Task: estimate the DFT (PBE) result for In3AlSb3As [Pmmm, no. 47].
Answer: mean atomic volume 26.4 A^3/atom

Task: estimate the PET-OMat-S (machine-learned potential) result for NiAgCu4Al2 [R3m] (-1.6% uniaxial strain along [11-20]).
Answer: mean atomic volume 13.0 A^3/atom

Q: What does MACE-MPA-0 (machine-learned potential) give for cubic perovskite KSnI3 [Pm-3m, no. 221]?
A: The mean atomic volume is 48.8 A^3/atom.

Q: What does DFT (PBEsol) give for RuCoSi4 [R-3m, no. 166] (pressurized to 1.5 GPa)?
A: The mean atomic volume is 13.5 A^3/atom.

Task: estimate the r2SCAN meta-GGA result for Pb5SnSe6 [P2/m] (+0.8% biaxial strain in the (010) plane).
Answer: mean atomic volume 29.5 A^3/atom

Q: What does PET-MAD-S 1.6 (machine-learned potential) give for In2GaAl5N8 [P3m1, no. 156] (-0.8% biaxial strain parallel to (0001))?
A: The mean atomic volume is 11.6 A^3/atom.

Task: estimate the DFT (PBEsol) result for Li3SbO4 [Pmn2_1, no. 31] (pressurized to 3 GPa).
Answer: mean atomic volume 10.9 A^3/atom
Experiment gives Li3SbO4 (P2/c) at ambient pressure a volume of 9.49 Å³/atom (293 K, diffraction).

Q: What does DFT-LDA give for SnGe3 [P3m1] (+1.2% uniaxial strain along [0001])?
A: The mean atomic volume is 25.6 A^3/atom.